Calculated properties

We ran PBEsol on fcc cobalt (-1% uniaxial strain along [110]) and found that its electronic DOS in a window of about ±0.2 eV centered on the Fermi energy is 1.138 states/eV per atom, its Fermi-surface average of v$_F$ is 3.738 10⁵ m/s, its spin polarisation of the electronic states near the Fermi level is -73.67 %, its maximum local spin moment is 1.609 μ_B, its total energy per atom referenced to zero strain is 1.203 meV/atom and its longitudinal stress in uniaxial tension (+) or compression (−) is -3.532 GPa. Experimentally, Co (cubic close-packed (fcc), nanocrystalline, Fm-3m) has an ordered moment of 1.8 μB (film, 21.6 nm, for Co, 300 K, SQUID magnetometry).
When Re3Co3Pt2 (P-6m2) (+2.25% shear strain between [11-20] and [0001]) is calculated with LDA, the electronic DOS in a window of about ±0.2 eV centered on the Fermi energy is 1.044 states/eV per atom, the spin polarisation of the electronic states near the Fermi level is -23.18 % and the maximum local spin moment is 0.697 μ_B.